formula  symmetry  case  theory  remark  E$_{vac}$ − E$_F$ [eV]  observed
NbPdSi  Pnma  (001) surface, 3.7 Å film  GGA-PBEsol  -  4.28  -
TiMoAl6  C2/m  (010) surface, 7.6 Å film  LDA  -  4.52  -
Nb2WMo  Cmmm  (010) surface, 9.1 Å film  GGA-PBE  -  4.53  -
Sr$_2$LaTaAs$_4$  C2/m, monoclinic  (100) slab, 14.3 Å film  GGA-PBE  -  1.78  -
PbSn  Pmma, orthorhombic  (100) slab, 11.9 Å film  WC  -  4.13  -
rock-salt InN  Fm-3m  (110) surface, 6.6 Å film  GGA-PBEsol  -  4.50  -
CoIr$_2$  P$\bar{3}$m1, trigonal  (0001) slab, 12.7 Å film  GGA-PBEsol  -  5.56  -
WGeSi  I4mm, tetragonal  (110) slab, 9.3 Å film  GGA-PBE  -  4.37  -
CSi$_3$  R3m, rhombohedral  (11$\bar{2}$0) slab, 4.9 Å film  LDA  -  5.23  -
Ta$_2$AsP  Imm2, orthorhombic  (010) slab, 8.4 Å film  optB88-vdW  -  4.91  -
Ti$_2$PtNiSi$_2$  P2$_1$/m, monoclinic  (010) slab, 3.7 Å film  GGA-PBEsol  -  4.56  -
Ni$_2$AuSn  -  (110)-oriented slab, about 9 Å thick  GGA-PBEsol  -  4.86  -
rock-salt ZrN  Fm$\bar{3}$m, cubic  (001) slab, 20.5 Å film  GGA-PBEsol  -  2.31  ZrN (Fm-3m): work function = 3.9 eV
AlVTe$_4$  P2/m, monoclinic  freestanding sheet, 1 layer  PBE+D3(BJ)  -  4.90  -
ZrTi$_3$N$_4$  C2/m, monoclinic  (010) slab, 7.6 Å film  GGA-PBEsol  -  2.95  -
Mo2CoS4  C2/m  (001) surface, 10.8 Å film  r²SCAN  -  5.26  -
Pt$_2$GeSi  Pmn2$_1$, orthorhombic  (100) slab, 7.3 Å film  LDA  -  5.05  -
rock-salt TiN  Fm-3m  (110) surface, 10.5 Å film  LDA  -  3.19  TiN (Fm-3m): work function = 4.7 eV
Sr$_2$CoH$_6$  Fm$\bar{3}$m, cubic  (111) slab, 4.3 Å film  LDA  -  1.06  -
Cr2TiS4  C2/m  (001) surface, 15.8 Å film  AM05  -  4.67  -
face-centered cubic Pd  -  (111) slab, 6.7 Å film  GGA-PBE  -  5.27  work function = 5.67 eV ((111) face, from a review of measurements)
D023 ZrAl$_3$  I4/mmm, tetragonal  (100) slab, 6.0 Å film  r²SCAN  -  4.39  ZrAl3 (phase not stated): work function = 3.31 eV (1400 K, approximate)
Ba$_2$Ca$_5$  C2/m, monoclinic  (100) slab, 13.1 Å film  GGA-PBEsol  -  2.66  -
NbO$_2$  P6$_3$/mmc, hexagonal  freestanding sheet, 2 layers  LDA  -  7.39  -
MnB  -  (001)-oriented slab, about 8 Å thick  GGA-PBE  -  4.82  -
rock-salt NbC  -  (110) slab, 12.6 Å film  GGA-PBE  -  3.90  NbC (Fm-3m): work function = 4.1 eV
blue gold (AuIn$_2$)  -  (110) slab, 11.6 Å film  LDA  -  4.35  -
PtGa  -  (110)-oriented slab, about 10 Å thick  LDA  -  4.95  -
LaPtGe  I4$_1$md, tetragonal  (110) slab, 4.5 Å film  r²SCAN+SOC  -  2.96  -
Hg  P6$_3$/mmc, hexagonal  (11$\bar{2}$0) slab, 6.5 Å film  GGA-PBEsol  -  4.54  Hg (solid, R-3m): work function = 4.43 eV (polycrystal, 173 K)
Nb2CS2  -  P substituting for S in a sheet, 25% P  GGA-PBEsol  doubtful  5.95  -
NaCl-type LaSb  -  (110) slab, 11.4 Å film  r²SCAN  -  3.57  -